Formula; Symmetry; System; Theory; Remark; Result; experiment
ordered Mg0.25Hg0.25Zn0.5Te; P-4m2; on the lattice of CdHgZn2Te4; DD-r2SCANH; -; calculated E_gap 1.8 eV; -
SrGaPO; P3m1; -; TASK; -; conduction-band effective mass 0.30 mₑ; -
CuIn; P6_3/mmc; at 10 GPa; AM05; -; "DOS near EF (about ±0.2 eV) 0.415 states/eV per atom; mean Fermi velocity ⟨vF⟩ 10.66 10⁵ m/s"; -
GaCuMg2Se4; I-42m; -; GGA-PBEsol; -; "elastic constant C13 48.53 GPa; elastic constant C33 77.77 GPa; elastic constant C44 24.85 GPa; isotropic Poisson ratio (VRH) 0.345; polycrystalline P-wave velocity 4.385 km/s; vt (polycrystal) 2.132 km/s"; -
In2ZnSiO6; R3; -; WC; -; formation energy per atom -1.9 eV per atom; -
ordered Ga0.625Al0.375Sb0.5As0.5; Amm2; +1.5% uniaxial strain along [100]; GGA-PBEsol; -; volume per atom 26 A^3/atom; -
Hf2Al; P-62m; -; r2SCAN+rVV10; -; calculated E_gap 0.0 eV; -
TiLi2F6; P-31m; -; LDA; doubtful; hole conductivity effective mass (directional harmonic mean) 2.035 mₑ; -
CuCs5As2; R-3m; -; HSE06; -; conduction-band effective mass 0.22 mₑ; -
Al3AsSb2; Pmm2; on the lattice of Ga3AsSb2; AM05; -; calculated minimum vertical band gap 0.656 eV; -
Cs2TaOBrCl4; I4mm; -; LDA; doubtful; conduction-band effective mass 1.26 mₑ; -
stannite Cu2HgGeTe4; I-42m; -; SevenNet-0 (machine-learned potential); -; "elastic constant C44 15.16 GPa; isotropic Poisson ratio (VRH) 0.394; polycrystalline P-wave velocity 3.218 km/s; vt (polycrystal) 1.346 km/s; Debye temperature ΘD from the average sound velocity 146.6 K"; -
Ga4CdP4Se; R3m; -; vdW-DF3-opt2; -; calculated E_gap 1.0 eV; -
Ir2YGeP; I4mm; -; r²SCAN; -; "DOS near EF (about ±0.2 eV) 0.332 states/eV per atom; Drude ħω_p (rms average over x, y and z) 4.262 eV; intraband plasma frequency ωp (E ∥ ab) 3.625 eV; ħω_p,c 5.310 eV; mean ρ0 × λ over crystal directions 16.94 10⁻¹⁶ Ω m²; basal-plane ρλ 20.78 10⁻¹⁶ Ω m²"; -
ZrCu2Cd; Fm-3m; -; GGA-PBEsol; without LO-TO splitting; top zone-centre optical mode 204 cm⁻¹; -
wurtzite BP; -; -0.8% uniaxial strain along [11-20]; vdW-DF3-opt2; -; "strain energy Es 0.951 meV/atom; uniaxial tensile stress (negative in compression) -3.233 GPa"; -
C54 TiGe2; -; -; r²SCAN; -; "DOS near EF (about ±0.2 eV) 0.334 states/eV per atom; Drude ħω_p (rms average over x, y and z) 5.004 eV; mean ρ0 × λ over crystal directions 14.48 10⁻¹⁶ Ω m²"; -
MoV3Se2Te6; P3m1; on the lattice of W3MoSe2Te6; PBEsol+DMFT; -; "largest long-lived d-shell local moment in the paramagnetic state 0.748 μ_B; max. d-shell μ_inst 2.001 μ_B; m*/m_band 1.715"; -
Bi2OS2; P4/nmm; +6.75% shear strain between [001] and [100]; GAM; -; calculated E_gap 1.0 eV; Bi2OS2 (P4/nmm): optical gap = 0.99 eV (from a Tauc plot that assumes a direct transition, at an unstated temperature, by diffuse reflectance, on a powder)
Zn3PbTeS3; Pm; -; BEEF-vdW; -; formation energy per atom -0.6 eV per atom; -
AlNi2Pt; I-4m2; -; r²SCAN; "doubtful; without LO-TO splitting"; top zone-centre optical mode 316 cm⁻¹; -
Ba2Ni2In; R-3m; -; r²SCAN; -; volume per atom 33 A^3/atom; -
ordered LaRuSi0.75Ge0.25; I4mm; at 1 GPa; r2SCAN+SOC; -; DOS near EF (about ±0.4 eV) 0.655 states/eV per atom; -
ordered In0.4Al0.6As0.6P0.4; R3m; at 3 GPa; HSE06; -; calculated E_gap 2.1 eV; -